Simulation summary

vdW-DF-cx run on tetragonal AgCu2PSe4 (space group I-42m) finished: volume = 21.9 Å^3/atom
r2SCAN+D3(BJ) run on trigonal Ti2TaS5Se (space group P3m1), at 3 GPa finished: ΔV/V = -5.923 %
PET-MAD-S 1.6 (machine-learned potential) run on tetragonal SrAg2Au2 (space group I4/mmm) finished: volume = 22.6 Å^3/atom
DFT (PBEsol) run on BSiPN4 (space group R3), +4.5% biaxial strain in the (10-10) plane, other dimensions held finished: static εr = 7.1
DFT (PBEsol) run on rock-salt titanium monocarbide (space group Fm-3m) finished: volume = 9.9 Å^3/atom; vs measured: volume 10.13 Å³/atom (diffraction)
HSE12s run on trigonal ZrHfNbN3 (space group P3m1) finished: volume = 11.2 Å^3/atom
r2SCAN meta-GGA run on monoclinic BaCaLaNbO6 (space group Cm) finished: ΔHf = -3.26 eV atom⁻¹
optB88-vdW run on orthorhombic AuCu2Zn (space group Pmmm) (remark: doubtful: it includes the strain energy of another functional's geometry) finished: ΔHf = -0.07 eV atom⁻¹
HSE06 hybrid DFT run on hexagonal YPdAs (space group P63mc) finished: lowest q = 0 optical phonon frequency ν_opt (minus sign if imaginary) = 74.92 cm-1
DFT (PBEsol) run on rhombohedral MgGeN2 (magnesium germanium nitride) (space group R3m) (remark: without LO-TO splitting) finished: highest phonon wavenumber at q = 0 (without LO–TO splitting) = 822 cm-1
DFT-LDA run on stannite Cu2CdSiTe4 (space group I-42m), +1.5% biaxial strain in the (001) plane finished: strain energy = 2.368 meV/atom, mean biaxial stress (tension positive) = 0.913 GPa
DFT (PBEsol) run on KNa2P (space group Pmmn), +1.5% biaxial strain in the (001) plane finished: volume = 27.8 Å^3/atom
DFT (PBEsol) run on orthorhombic Ga2AlSb2As (space group Imm2) finished: longitudinal wave velocity of the polycrystalline aggregate = 4.515 km/s, speed of sound (shear waves, polycrystal) = 2.586 km/s, ΘD (elastic) = 286.3 K
DFT (PBEsol) run on rhombohedral AuInS2 (space group R-3m) finished: isotropic shear modulus μ (Hill approximation) = 14.95 GPa, isotropic Young's modulus in the Voigt–Reuss–Hill (VRH) scheme = 41.71 GPa, elastic constant C11 = 74.50 GPa, elastic constant C12 = 36.16 GPa, elastic constant C13 = 57.02 GPa
r2SCAN meta-GGA run on tetragonal CaMg2Ag4 (space group I4/mmm) finished: mass per unit volume = 6.083 g cm⁻³, mean NN distance = 2.831 Å, unit-cell parameter a = 7.107 Å, unit-cell parameter c = 5.622 Å, avg. NN distance at the Ca site (20 neighbors) = 3.513 Å
DFT (PBEsol) run on tetragonal Ga4AlN4As (space group I-4m2), at 10 GPa finished: density of states N(E) averaged over approximately EF ± 0.2 eV = 0.089 states/eV per atom